Calculated properties

Crystal & Space group & System & Functional & Remark & Result & lab value \\
\hline
MoW3O12 & #25 & +3% uniaxial deformation along [001] & HSE06@PBE & - & calculated smallest direct gap 1.998 eV & - \\
Zn2Sn2Se3Te & #123 & - & PET-OMAD-S (machine-learned potential) & without LO-TO splitting & highest phonon wavenumber at q = 0 (without LO–TO splitting) 166 cm^-1 & - \\
TiBiO3 & #160 & - & MACE-MPA-0 (machine-learned potential) & - & bulk modulus K 107 GPa & - \\
Tl2Sc3La3C2 & #115 & ε_biax = -1.5% in the (001) plane & PBE & - & calculated E_gap 0.00 eV & - \\
Mo6PtAl & Pm-3 & +3% uniaxial strain along [110], other dimensions held & EAM (force field) & - & E(ε) − E(0) 16.16 meV/atom; uniaxial normal stress (compression negative) 10.53 GPa & - \\
InOF & Fddd & +4.5% shear strain between [100] and [010] & PBEsol & - & frequency of the lowest Γ-point optical mode (negative values denote imaginary frequencies) -43.36 cm^-1 & - \\
TiTaAlC & P-3m1 & +3% biaxial strain in the (0001) plane, other dimensions held & rev-vdW-DF2 & - & calculated E_gap 0.00 eV & - \\
Zn3CdO4 & #38 & - & PBE & without LO-TO splitting & highest phonon wavenumber at q = 0 (without LO–TO splitting) 513 cm^-1 & - \\
Co2Ti2Mg & #127 & - & PBE & - & largest single-site spin moment (m_max) 0.000 μB & - \\
NbHfC2 & #123 & - & PBE & without LO-TO splitting & highest phonon wavenumber at q = 0 (without LO–TO splitting) 610 cm^-1 & - \\
MnBr2 & C2/m & - & HSEsol & - & calculated E_gap 4.37 eV & MnBr2 (P-3m1): band gap = 4.4 eV (film, 1 layer, 1.7 K, scanning tunnelling spectroscopy) \\
Mo5TaN6 & #156 & - & MACE-MPA-0 (machine-learned potential) & - & mean atomic volume 12.1 Å³ per atom & - \\